DFT results

Calculations on GaAlPt4 [Pmc21] with HISS+SOC yield a computed Eg of 0.00 eV. With HSE06, we obtain for Yb6O6Se2S [P-31m] (remark: doubtful: two programs disagree under PBEsol; 4f levels left out) a computed Eg of 3.32 eV. With HSEsol, we obtain for a sheet of Pt2SSe3 [Cm] (1 layer) a computed Eg of 1.94 eV. With HISS, we obtain for PtFe3 [I4/mmm] a computed Eg of 0.00 eV. With HSE06, we obtain for a Ga3InN2Sb2(11-20) slab [R3m] (d_slab = 7.6 Å) a computed Eg of 0.51 eV. With r2SCAN, we obtain for a PdRb2O2(010) slab [Immm] (d_slab = 9.2 Å) a computed Eg of 0.68 eV. With PBE0@PBE, we obtain for cubic antiperovskite Sr3NBi a computed Eg of 1.74 eV. In the lab, Sr3NBi (Pm-3m) shows an optical gap of 0.89 eV (at an unstated temperature, by diffuse reflectance, on a powder). With HSE06, we obtain for AlAg4Cu4 [Cm] a computed Eg of 0.00 eV.